DFT results

- ordered Cs0.5Rb0.5HS (space group No. 6): DFT-HSE06 theoretical band gap 4.1 eV
- chalcopyrite AISe (space group No. 122): DFT (LDA) mean atomic volume 27 Å3/atom; vs lab value: volume = 27.00 Å³/atom (diffraction)